## spinel ZnFe2O4 (Fd-3m), transition: either
HSE06 fit to orders results
Curie-Weiss temperature from HSE06 energy mapping: 44 K
observed: Curie-Weiss temperature -25 K (roughly, the lowest of crystals that differ in disorder, from the magnetic susceptibility)